Computed values

Calculations on Mg5S4Se (I4/mmm) with PET-OMat-S (machine-learned potential) yield a K$_0$ of 72 GPa.

With HSE, we obtain for the ordered BaS$_{0.2}$Se$_{0.8}$(100) surface (Immm, no. 71) (9.2 Å thick layer) an ionisation energy of 4.46 eV.

Calculations on the Cu1 In1 Rh1 Zr1(110) surface (F$\bar{4}$3m, no. 216) (6.8 Å thick layer) with r²SCAN yield a mean nearest-neighbor separation of 2.698 Å, a vertical distance between the film's topmost and bottommost nuclei of 4.717 Å and a shortest interatomic distance of 2.615 Å.

With GGA-PBEsol, we obtain for a substitutional Ta impurity at the Th site in Br1 I5 Pb1 Th1 (Cc, no. 9) (1 in every 4 substituted) (remark: doubtful) a computed widest band gap in the vicinity of the Fermi level of 1.138 eV.

With HSE, we obtain for the O4 Pt1 Sn1(110) surface (I4$_1$md, no. 109) (9.3 Å thick layer) an ionisation energy of 7.94 eV.

With r²SCAN, we obtain for Ag2 Al5 Cu5 (P3m1, no. 156) a N(E) within ~0.4 eV of E$_F$ of 0.299 states/eV per atom.

Calculations on Mg3BN3 (P4/mmm) with r²SCAN yield a computed widest band gap in the vicinity of the Fermi level of 0.661 eV and a computed HOMO-LUMO energy gap ΔE$_{HL}$ of 0.661 eV.

Calculations on a substitutional C impurity at the P site in B2 Nb5 P1 (Fmmm, no. 69) (1 in every 4 substituted) with GGA-PBEsol yield a substitutional energy of 3.38 eV.

With HSE, we obtain for a substitutional Si impurity at the N site (6-fold site) in ordered Mg$_{2.5}$Zn$_{0.5}$N$_2$ (Pmmn, no. 59) (1 in every 16 substituted) a computed widest band gap in the vicinity of the Fermi level of 0.996 eV, a computed HOMO-LUMO energy gap ΔE$_{HL}$ of 0.996 eV, a net spin magnetisation per cell of 1 μ_B and a highest spin magnetic moment among all atomic sites of 0.225 μ_B.

Calculations on a substitutional Cd impurity at the In site (site 2 of 4) in ordered BaIn$_{2.5}$Ga$_{1.5}$ (C222, no. 21) (1 in every 15 substituted) with r²SCAN yield a substitutional energy of 0.06 eV.

Calculations on a substitutional Br impurity at the I site (site 1 of 2) in Bi1 I6 In2 Na1 (R3, no. 146) (Br doping level: 4.17%) with HSE yield a computed widest band gap in the vicinity of the Fermi level of 2.554 eV and a computed HOMO-LUMO energy gap ΔE$_{HL}$ of 2.554 eV.

Calculations on Ni1 S3 Sr1 (P6$_3$/mmc, no. 194) with r²SCAN yield a volume per atom of 20.3 Å^3/atom.

With HSE, we obtain for Ca3 O1 Si1 (Imma, no. 74) a harmonic mean of the directional hole effective masses of 0.129 m_0.

Calculations on a neutral Au vacancy (5-fold site) in La2AgAu3Sn4 (P-4m2) (30-atom cell, from the pure elements) with r²SCAN yield a defect formation enthalpy ΔH$_f$ of 0.87 eV.

With r²SCAN, we obtain for stannite Cu$_2$HgSnS$_4$ a computed HOMO-LUMO energy gap ΔE$_{HL}$ of 0.000 eV.

Calculations on Hf3Nb3Pd4Al6 (Amm2) with GGA-PBEsol yield a volume per atom of 17.2 Å^3/atom.

Calculations on the N2 O1 Ta1 Y1(100) surface (Pnma, no. 62) (5.7 Å thick layer) with HISS+SOC yield a computed direct gap E$_g$,dir of 3.571 eV. Experiment gives bulk N2 O1 Ta1 Y1 (alloy, Pnma) a band gap of 2.1 eV (diffuse reflectance).

With HSE12s, we obtain for the Cl6 Cs1 Sn1 Y1(11$\bar{2}$0) surface (P312, no. 149) (3.6 Å thick layer) (remark: doubtful: it includes the strain energy of another functional's geometry) a surface formation energy of 0.17 J m-2.

With GGA-PBEsol, we obtain for a substitutional Sn impurity at the Cu site (site 3 of 3) in η2-AlCu (C2/m, no. 12) (1 in every 15 substituted) (remark: doubtful) a substitutional energy of 2.60 eV.

Calculations on a substitutional Na impurity at the Ca site in Ca1 Cl1 Fe1 O2 (C2/m, no. 12) (1 in every 6 substituted) with r²SCAN (remark: not the ground state) yield an a of 9.996 Å, a unit-cell edge length b of 3.818 Å, a cell parameter along the c axis of 8.703 Å, a mean distance between the dopant and its 3 nearest neighbours of 2.407 Å and a relative variation of the volume per atom of -1.175 %.

With SevenNet-0 (machine-learned potential), we obtain for Ba4 Ge4 Mg1 Zn3 (Imm2, no. 44) a ΔH$_f$ of -0.53 eV per atom.

Calculations on a substitutional P impurity at the B site in B3 Ru7 (P6$_3$mc, no. 186) (P doping level: 16.7%) with HSE yield a N(E) within ~0.4 eV of E$_F$ of 0.660 states/eV per atom.

Calculations on Sb1 Sc1 Te3 (Pnma, no. 62) with WC yield a harmonic mean of the directional hole effective masses of 0.746 m_0.

Calculations on a neutral Os-on-Cl antisite in a sheet of OsO2Cl2 (20-atom cell) with r2SCAN+SOC (remark: doubtful) yield a WF of 6.62 eV.